DFT results

Within PBEsol, mikasaite (Fe2S3O12) is found to have a maximum local spin moment of 4.048 Bohr magnetons. As measured, Fe2S3O12 (monoclinic, P21/c) has an ordered moment of 4.52 μB (for Fe, 4.2 K, both Fe sites constrained equal, powder neutron diffraction). Within vdW-DF-cx, Hf2TiN3 (C2/m) is found to have a near-Fermi-level density of states (DOS, window half-width ≈ 0.4 eV) of 0.337 states/eV per atom. Ta3Mo3N4 (P4mm, no. 99) was studied in PBEsol, where its near-Fermi-level density of states (DOS, window half-width ≈ 0.4 eV) equals 0.334 states/eV per atom. Within r2SCAN, Ga2BSbAs2(11-20) (P3m1, no. 156) (thickness t = 5.8 Å) is found to have a nearest-neighbor distance averaged over all atoms of 2.272 angstrom, a film thickness (nucleus to nucleus) of 4.512 angstrom and a minimum interatomic distance of 2.006 angstrom. A Ti-on-Sn substitution (TiSn) in Ba2ZrSnO6 (Fm-3m, no. 225) (1 out of 4) was studied in MACE-MPA-0+D3(BJ) (machine-learned potential), where its substitution energy E_sub equals -3.87 eV. B2 NiAl(110) (thickness t = 16.2 Å) was studied in PBEsol, where its work function equals 4.84 eV. In the lab, it shows a work function of 4.81 eV (CsCl structure (B2), (110) face, photoemission low-energy cutoff). GeSi5P4N4 (Pm, no. 6) was studied in PBE (remark: doubtful: the cell and its end members may not have kept one structure), where its energy of mixing ΔE_mix (reference states: GeSi5N8 and GeSi5P8, both in space group Pm) equals 242.7 meV/atom. Within PET-OMat-S (machine-learned potential), Cs3La3Si2I4 (Cc, no. 9) is found to have an incompressibility of 15 GPa. Within PBE, zincblende InP(110) (thickness t = 10.4 Å) is found to have a surface energy of 0.59 J m-2. In experiments on the (110) surface of InP (F-43m), the surface energy is 0.86 J/m² (single crystal, (110) face, indentation bend fracture). Within PBEsol, CrFeAs(100) (P4/nmm, no. 129) (thickness t = 8.9 Å) (remark: doubtful) is found to have a work function of 4.53 eV. Within PBE+D3(BJ), a Sn-on-Ga substitution (SnGa) (site 1 of 3) in InGa3S4 (P3m1, no. 156) (1 out of 12) is found to have a substitution energy E_sub of 1.65 eV. Within PBEsol, a Sb-on-Zr substitution (SbZr) in Zr2GeSiO8 (P-4m2, no. 115) (1 out of 4) is found to have a substitution energy E_sub of 7.42 eV.